First-principles data

We ran HSE06 on TlSbTe2 in R-3m (at 3 GPa) and found that its computed E_gap is 0.1 eV. We ran HSE06 on Mg3MnO4 in Cmmm (remark: not the ground state) and found that its computed E_gap is 3.5 eV. When TaPt2S2Se4 in P3m1 is calculated with SCAN, the computed E_gap is 0.0 eV. We ran r2SCAN on Li2BeSn in F-43m and found that its computed E_gap is 0.2 eV. When C18H10Cl2 in P-1 is calculated with HSE06+D3(BJ), the computed E_gap is 1.8 eV. We ran r2SCAN on TiCu4Al3 in P4/mmm and found that its computed E_gap is 0.0 eV. When Pt2ZrS3Te3 in P3m1 is calculated with HSE06, the computed E_gap is 0.0 eV. When Ag2ZnGa2S5 in Cm (-0.5% biaxial strain in the (001) plane) is calculated with r2SCAN, the computed E_gap is 1.0 eV. We ran r2SCAN on MnV in Pm-3m and found that its computed E_gap is 0.0 eV. We ran HSEsol on MgAl2O4 in R3m (-2.4% uniaxial strain along [11-20]) and found that its computed E_gap is 6.7 eV. When V5Te4 in I4/m (+2.25% shear strain between [001] and [110]) is calculated with GAM, the computed E_gap is 0.0 eV. When CaGeBr6 in Fm-3m (on the lattice of SrGeBr6) is calculated with evGW0@r²SCAN, the computed E_gap is 2.3 eV. We ran HSE06 on Nb2Mn3Pt in P63/mmc and found that its computed E_gap is 0.0 eV. We ran HSE06 on Ag5Mn2Sb in I4/mmm (on the lattice of Pd5Mn2Sb) and found that its computed E_gap is 0.0 eV. We ran HSE06+D3 on GaS2 in P-1 and found that its computed E_gap is 2.1 eV. We ran PBEsol on Zr12AlSi5C6 in P-62m (on the lattice of Nb12AlSi5C6) and found that its computed E_gap is 0.0 eV. When SnGeSi4N8 in Pm (+1% uniaxial strain along [100]) is calculated with HSE06@PBE, the computed E_gap is 4.2 eV. When NiMnSb2O8 in Cmmm is calculated with PBEsol, the computed E_gap is 0.0 eV. We ran HSE06 on Fe3Sn in P63/mmc (+1% biaxial strain in the (10-10) plane) and found that its computed E_gap is 0.0 eV. When Zn6SSe2Te3 in Pm (+3% biaxial strain in the (001) plane) is calculated with HSE06@PBE, the computed E_gap is 1.8 eV. We ran HSE06 on CsNaLiNiO2 in I-4m2 (remark: doubtful: the run may have ended in a false, metastable or unconverged electronic or spin state) and found that its computed E_gap is 0.0 eV. We ran HSE06 on Gd2B3C2 in Cmmm and found that its computed E_gap is 0.0 eV. In the lab, PbS (Fm-3m) at ambient pressure shows a band gap of 0.41 eV (powder, diffuse reflectance). We ran vdW-DF3-opt1 on PbS in Pm-3m (at 6 GPa) and found that its computed E_gap is 0.0 eV. We ran HSE06 on Li2GeSe3 in Cc and found that its computed E_gap is 2.7 eV. When SrCu2F6 in C2/m is calculated with r2SCAN, the computed E_gap is 0.0 eV. When Cs2SiF6 in Fm-3m is calculated with sX-LDA, the computed E_gap is 9.3 eV. When ZnSnP2 (I-42d) is measured, the band gap is 1.66 eV (298 K, direct). We ran GW (G0W0 from PBEsol) on ZnSnP2 in Aem2 and found that its computed E_gap is 1.1 eV. When Zr4PbCdC2 in P-6m2 is calculated with PBEsol, the computed E_gap is 0.0 eV. We ran HSE06 on brownmillerite Sr2In2O5 in Ima2 and found that its computed E_gap is 2.3 eV. When CuGaS2 (chalcopyrite, I-42d) is measured, the band gap is 2.43 eV. When CuAu-type CuGaS2 is calculated with GW (G0W0 from HSE06), the computed E_gap is 1.7 eV. When Ir2Ni in P-3m1 (+1.5% biaxial strain in the (11-20) plane) is calculated with HSE06, the computed E_gap is 0.0 eV. When Pb3Si3N8 in P-6 (+1.6% biaxial strain in the (0001) plane, other dimensions held) is calculated with HSE06, the computed E_gap is 1.1 eV.